Computed values

Mg2Sn (Fm-3m), on the lattice of Mg2Pb by PW91 => density of states within about 0.2 eV of the Fermi energy 0.092 states/eV per atom
rutile tin dioxide (No. 136), pressurized to 12 GPa by DFT-PBE => V/N 12.2 Å3/atom [experiment: SnO2 (P42/mnm) at ambient pressure: volume = 11.92 Å³/atom (diffraction)]
YInN2 (No. 123), -1% strain applied along the [110] axis by PET-MAD-S 1.6 (machine-learned potential) => V/N 13.7 Å3/atom
In2PAs (P-4m2), -1% biaxial strain in the (100) plane by GFN1-xTB (tight binding) => lowest zone-centre optic mode frequency (negative when imaginary) 27.88 cm⁻¹
Li2Ga (No. 63), ε_biax = +0.5% in the (010) plane by DFT-r2SCAN => density of states within about 0.2 eV of the Fermi energy 0.213 states/eV per atom, strain energy per atom 0.013 meV atom⁻¹, half-trace of the in-plane stress tensor (compression negative) 0.386 GPa
α-gallium oxide by DFT-PBE => energy difference ΔE with respect to the C2/m phase 9.23 meV atom⁻¹
Mo2SSe3, isolated sheet, uniaxial strain of -1% in the sheet plane, transverse to the shortest primitive vector by HSEsol (remark: doubtful) => E_vac − E_VBM 5.75 eV
Hf3TiS8 (No. 115) by MACE-MPA-0+D3(BJ) (machine-learned potential) => V/N 19.3 Å3/atom
AgAlB4C4 (No. 10), -1% strain applied along the [001] axis by DFT-PBE => strain energy per atom 0.506 meV atom⁻¹, uniaxial stress (tension positive) -1.164 GPa
Tl2Te5 (No. 87) by RPBE => shear modulus (VRH average) 8.50 GPa, modulus of elasticity (Hill average) 19.82 GPa, stiffness matrix element C11 20.54 GPa, stiffness matrix element C12 -0.99 GPa, stiffness matrix element C13 6.22 GPa
HfO2 (hafnium oxide) (No. 180) by DFT-r2SCAN => E_form -3.51 eV atom⁻¹ [experiment: HfO2 (phase not stated): formation enthalpy = -1140 kJ/mol, or -3.93 eV/atom (293 K)]
Y2O2Se (yttrium oxyselenide) (No. 164), +2% uniaxial deformation along [0001], cell otherwise fixed by LAK => electron effective mass 0.67 m0
CeIr3B2 (No. 191) by DFT-PBE (remark: doubtful: it includes the strain energy of another functional's geometry) => E_form -0.64 eV atom⁻¹
defect chalcopyrite zinc gallium selenide (No. 82), [110], [001] shear strain component = +0.75% by PET-OMat-S (machine-learned potential) => strain energy per atom 0.132 meV atom⁻¹, τ 0.235 GPa
NaAuS2 (No. 141) by DFT-PBEsol => V/N 19.1 Å3/atom
InAl4N5 (No. 166) by LDA (VWN) => direction-averaged hole mass mh (harmonic mean) 0.656 m0